First-principles data

We ran DFT-HSE06 on Y3Co (space group Pnma) and found that its calculated band gap is 0.00 eV. Measurements on Y3Co (Pnma) find a band gap of 0 eV (a metal, no gap).

We ran HISS on the (11-20) surface of SrLaZn2Si2 (space group P-3m1) (8.4 Å film) and found that its calculated band gap is 0.00 eV.

We ran DFT (LDA) on a (101)-oriented surface of Li₆S₂Se (space group I4/mmm) (15.8 Å thick layer) and found that its calculated band gap is 3.17 eV.

We ran DFT-r2SCAN on the Fe-Ni compound FeNi₂ (space group P-62m) and found that its calculated band gap is 0.00 eV.

We ran DFT-r2SCAN on a (10-10)-oriented surface of LiF₂H (space group R-3m) (4.3 Å thick layer) and found that its calculated band gap is 6.05 eV.

We ran DFT-PBEsol on the (010) surface of In4GaAs4Sb (space group Cm) (6.5 Å film) and found that its calculated band gap is 0.27 eV.

We ran DFT (LDA) on TiAu2Zn2 (space group Cmcm) and found that its calculated band gap is 0.00 eV.

We ran DFT-HSE06 on a (0001)-oriented surface of cadmium oxide (space group P6₃/mmc) (7.1 Å thick layer) and found that its calculated band gap is 1.72 eV. Experiment gives bulk CdO (Fm-3m) a band gap of 0.84 eV (100 K, thermoreflectance).